## Ca₂Pd₃Zn (space group #166)
r2SCAN+SOC results
volume per atom: 18.6 Å3/atom

## yttrium orthoscandate (YScO₃) (space group #194)
DFT-r2SCAN results
energy relative to the Pnma phase: 21.34 meV per atom

## MoTiSi3C5 (space group P3m1)
PBEsol+DMFT results
largest persistent d-electron local moment in the paramagnet: 0.180 μ_B
largest unscreened (instantaneous) d-shell local moment: 1.759 μ_B
quasiparticle mass renormalisation: 1.110

## ZrMoSi₂ (space group #11), in the unit cell of ZrTiSi₂
MS-PBEl results
DOS near EF (about ±0.2 eV): 0.673 states/eV per atom

## Ba₂Mg₃CdSb₄ (space group #21)
DFT (LDA) results
remark: doubtful: it includes the strain energy of another functional's geometry
formation energy from the elements: -0.70 eV/atom

## Cu₂ZnTiS₂Se₂ (space group #42)
DFT-r2SCAN results
wavenumber of the lowest-lying optical phonon at the Brillouin zone centre (negative if imaginary): 67.35 cm^-1

## Ag₂SiTe₃ (space group #44)
DFT-r2SCAN results
formation energy from the elements: -0.08 eV/atom

## Li₄SrSb₂ (space group #166), [1-100]–[0001] shear strain: +4.5%
DFT (LDA) results
computed min. direct gap: 1.429 eV

## BaV₂PdO₈ (space group #147)
optB86b-vdW+U results
remark: doubtful
conduction-band effective mass: 3.30 m₀

## Ru₂CoAl₄ (space group #166), +1% [11-20] uniaxial strain
SOGGA results
DOS near EF (about ±0.2 eV): 0.510 states/eV per atom
strain energy Es: 0.869 meV per atom
uniaxial stress (tension positive): 2.084 GPa

## Sc₃InAl₂N₆ (space group #164)
vdW-DF2 results
reciprocal of the direction-averaged inverse hole effective mass: 0.659 m₀

## Ti₃V₃MoW₂Co₃ (space group #44)
DFT-r2SCAN results
volume per atom: 13.6 Å3/atom

## ordered Na₀.₅K₀.₅Cl (space group #166)
HSE06+BSE results
lowest direct exciton binding energy: 1.011 eV
lowest bright exciton energy: 5.360 eV
index of refraction at 589 nm (excitons included): 1.732

## MgTiO3 (space group C2/m), on the lattice of MgSiO3
evGW@r2SCAN results
computed E_gap: 7.51 eV
observed: unstrained MgTiO3 (geikielite, R-3): band gap = 3.7 eV

## Rh₃PtGa₂ (space group #10), biaxial ε∥ = +2%, (001) plane
MACE-MPA-0 (machine-learned potential) results
wavenumber of the lowest-lying optical phonon at the Brillouin zone centre (negative if imaginary): 43.74 cm^-1

## ordered Ga₀.₈Al₀.₂N (space group #119)
DFT-HSE06 results
computed E_gap: 3.46 eV
observed: Ga0.8Al0.2N (alloy, P63mc): optical gap = 3.88 eV (film, n-type, on sapphire, from transmission cut-off near 320 nm, nominal composition, optical transmission)

## IrPt2Al3 (space group Cmmm)
optB86b-vdW results
DOS near EF (about ±0.2 eV): 0.342 states/eV per atom

## Ga2Te5 (space group I4/m)
DFT-PBEsol results
formation energy from the elements: -0.21 eV/atom

## CoPtCu₁₀ (space group #12)
DFT-HSE06 results
volume per atom: 12.4 Å3/atom

## Li₂BeSiSe₄ (space group #82)
DFT-r2SCAN results
a-axis lattice constant: 5.798 Å
c: 10.02 Å
theoretical density: 3.617 g/cm3
mean nearest-neighbour (NN) spacing: 2.327 Å

## Sb₂Se₂Te (space group #160), +1.2% [1-100] uniaxial strain
LC-ωPBE results
computed E_gap: 4.42 eV

## ordered In₀.₆Ga₀.₄N (space group #119)
DFT-HSE06 results
computed E_gap: 1.15 eV

## CdSe (space group Fm-3m), +1% biaxial strain in the (001) plane
HSE12 results
remark: doubtful
computed min. direct gap: 1.998 eV
observed: unstrained CdSe (P63mc): band gap = 1.74 eV (300 K)

## ordered In₀.₂Ga₀.₈As (space group #119)
r2SCAN+D4 results
reciprocal of the direction-averaged inverse hole effective mass: 0.109 m₀

## ZrSSe (space group P21/m), -1.5% biaxial strain in the (100) plane
optPBE-vdW results
computed E_gap: 0.44 eV
observed: unstrained ZrSSe (alloy, P-3m1): band gap = 1.32 eV (optical absorption)

## LiCaBi (space group #186)
DFT-PBEsol results
elastic stiffness constant C13: 18.01 GPa
elastic stiffness constant C33: 34.58 GPa
elastic stiffness constant C44: 6.08 GPa
Poisson's ratio (Hill): 0.330
polycrystalline P-wave velocity: 2.947 km/s
transverse sound velocity vt of the polycrystalline aggregate: 1.484 km/s

## ordered InP₀.₅As₀.₅ (space group #31)
DFT-PBEsol results
formation energy from the elements: -0.20 eV/atom

## W₃Rh₂Pt (space group #156)
SevenNet-l3i5 (machine-learned potential) results
volume per atom: 15.5 Å3/atom

## BaTl2Te4 (space group Cccm)
PET-OMAD-S (machine-learned potential) results
B0: 21 GPa

## HfAuGa (space group #216)
DD-PBE0 results
computed E_gap: 0.75 eV

## V₃Co₂Ir (space group #12)
DFT-HSE06 results
DOS near EF (about ±0.2 eV): 0.770 states/eV per atom

## NbTi₂ (space group #227), in the unit cell of NbV₂
DFT-HSE06 results
DOS near EF (about ±0.2 eV): 1.648 states/eV per atom